Computed values

Crystal & Symmetry & System & experimental value & Theory & Remark & Result \\
\hline
Zr4Pd5In & P4/mmm & +1% uniaxial strain along [110] & - & MACE-MPA-0 (machine-learned potential) & - & average volume per atom 19.0 Å^3/atom \\
Rb2HfClBr5 & I4mm & - & - & PBEsol & - & heat of formation -1.83 eV/atom \\
Ca1 Cu4 La1 Mg4 & P-1, no. 2 & in the CaScMg4Cu4 lattice & - & HSE12s & - & mean density of states in a window of roughly ±0.2 eV centred on EF 0.429 states/eV per atom \\
Ge2 Mg4 Pd1 Rh1 & P-6m2, no. 187 & - & - & r2SCAN & - & average volume per atom 17.5 Å^3/atom \\
Nb3MoAs6 & Cm & at 3 GPa & - & HSE06 & - & mean density of states in a window of roughly ±0.2 eV centred on EF 0.263 states/eV per atom \\
ordered CdSn0.5Si0.5P2 & I-4, no. 82 & - & - & HSE06 & - & calculated Eg (direct) 2.021 eV; direction-averaged hole mass mh (harmonic mean) 0.332 m₀ \\
O1 Sc2 Ti1 & P63/mmc, no. 194 & - & - & HSE06 & - & mean density of states in a window of roughly ±0.2 eV centred on EF 0.550 states/eV per atom \\
VCl3 & R-3 & - & - & TPSS & - & total magnetic moment per atom 0.50 Bohr magnetons per atom \\
Cl & Cmce, no. 64 & +2.25% strain along [100], no Poisson relaxation & - & r2SCAN+D3(BJ) & - & me* 2.92 m₀ \\
RuO4 & C2/c & -3% biaxial strain in the (100) plane, other dimensions held & - & GW (G0W0@r2SCAN) & - & calculated Eg (direct) 4.657 eV \\
Cd5 Fe1 Y1 & P4/mmm, no. 123 & under biaxial strain of +1.6% in the (110) plane, other dimensions fixed & - & PBEsol & not the ground state & mean density of states in a window of roughly ±0.4 eV centred on EF 0.865 states/eV per atom; largest on-site spin moment 2.615 Bohr magnetons; strain energy 5.257 meV/atom; average in-plane stress (tensile positive) 2.258 GPa \\
Ir1 Ni1 Sn1 Zr1 & R3m, no. 160 & +2.4% strain along [11-20], no Poisson relaxation & - & HSE06 & - & calculated electronic band gap 0.00 eV \\
As1 Au1 Cs2 & Cmcm, no. 63 & in the Cs2AuSb lattice & - & HSE06 & - & me* 0.28 m₀ \\
Mn1 O4 Se1 & Cmcm, no. 63 & -0.75% biaxial strain parallel to (001) & - & r2SCAN & - & largest O–ligand distance in the first coordination shell 1.678 Å; ε⊥ (normal to the (001) plane) 0.865 % \\
Ir5 Pd1 & P-3m1, no. 164 & - & - & MACE-MPA-0 (machine-learned potential) & - & average volume per atom 14.5 Å^3/atom \\
Ge1 Mn1 Rh1 Ti1 & F-43m, no. 216 & - & - & LDA & - & heat of formation -0.64 eV/atom \\
CaNiSi2 & P63/mmc & - & - & SCAN & doubtful: it includes the strain energy of another functional's geometry & heat of formation -0.58 eV/atom \\
FrCrF6 & R-3m & spins alternating (0001) planes & - & HSE06 & - & total magnetic moment per atom 0.00 Bohr magnetons per atom \\
Rh1 Sn2 & Cmce, no. 64 & +2% strain applied along the [100] axis & - & r2SCAN+SOC & doubtful: the average over energy may be far from the value at the Fermi level itself, and can even change the other way & mean density of states in a window of roughly ±0.4 eV centred on EF 0.351 states/eV per atom \\
ZrIrSb & P-62m & - & - & PBEsol & - & heat of formation -0.67 eV/atom \\
ordered Zn0.6Cd0.4S0.4Te0.6 & Cm, no. 8 & - & - & SCAN & - & me* 0.11 m₀ \\
Ba3 S4 Sn1 & Pmm2, no. 25 & - & - & r2SCAN & - & Debye temperature from elastic constants 212.3 K \\
Ir1 Mn1 Ru1 Ti1 & P42/mmc, no. 131 & - & - & PBEsol+SOC & - & total magnetic moment per atom 0.97 Bohr magnetons per atom \\
ordered Ba0.5Sr0.5AsO3 & Cm, no. 8 & - & - & HSE06 & - & calculated electronic band gap 2.31 eV \\
Ag2 Cl6 Na1 Y1 & R3, no. 146 & at a pressure of 6 GPa & - & PBEsol & doubtful: it relaxed to a cell whose proportions differ from the given one's by over 8% & me* 0.41 m₀ \\
ordered InGaSn0.5Ge0.5Se3 & Amm2, no. 38 & +0.75% biaxial strain parallel to (001) & - & r2SCAN & - & mean density of states in a window of roughly ±0.4 eV centred on EF 0.359 states/eV per atom; strain energy 0.907 meV/atom; average in-plane stress (tensile positive) 0.696 GPa \\
Mo2 N2 Ru1 V1 & Amm2, no. 38 & - & - & LDA & doubtful: it includes the strain energy of another functional's geometry & heat of formation -0.48 eV/atom \\
Ga1 In1 O4 Zn1 & R3m, no. 160 & under biaxial strain of +3% in the (11-20) plane, other dimensions fixed & unstrained Ga1 In1 O4 Zn1 (R-3m): electron mass 0.2 m_e (Seebeck coefficient against carrier density) & r2SCAN & - & me* 0.20 m₀ \\
F8 Ga2 Ti1 & C2/m, no. 12 & - & - & G0W0+BSE & - & binding energy of the lowest zero-momentum exciton 1.395 eV; lowest optically allowed excitonic transition energy 3.739 eV; refractive index n at 589 nm with electron-hole interaction 1.679 \\
Au1 Hf4 Pt3 & Pm, no. 6 & - & - & PBEsol & - & lowest zone-center optical phonon frequency (negative if imaginary) 60.29 1/cm \\
Ca1 Ge2 Ir1 Mn1 & I-4m2, no. 119 & - & - & PBEsol+SOC & - & mean density of states in a window of roughly ±0.2 eV centred on EF 0.352 states/eV per atom; largest on-site spin moment 2.648 Bohr magnetons; maximum on-site orbital magnetic moment (absolute value) 0.073 Bohr magnetons \\
orthorhombic perovskite MgGeO3 & - & - & MgGeO3 (Pbca): optical gap 5.68 eV (polycrystal, 295 K, diffuse reflectance) & evGW@r2SCAN & - & calculated electronic band gap 6.30 eV \\